First-principles data

crystal, symmetry, system, functional, result, experimental value
As2Zn3, Ia-3, -, DFT (r2SCAN), computed smallest valence-to-conduction band gap at the same k-point 0.422 eV, As2Zn3 (I41/acd): band gap = 1.0 eV
O7Pb3Zr2, I4/mmm, -, DFT (r2SCAN), V/N 15 Å^3/atom, -
ZrMoN2, P-3m1, +3% biaxial strain in the (11-20) plane, DFT-PBE, εzz (z normal to the (11-20) plane) -1.938 %, -
CdNbO7VZn, P1, -1% equibiaxial strain in (001), r²SCAN+rVV10, harmonic average of the effective mass of holes over crystal directions 2.547 m_0, -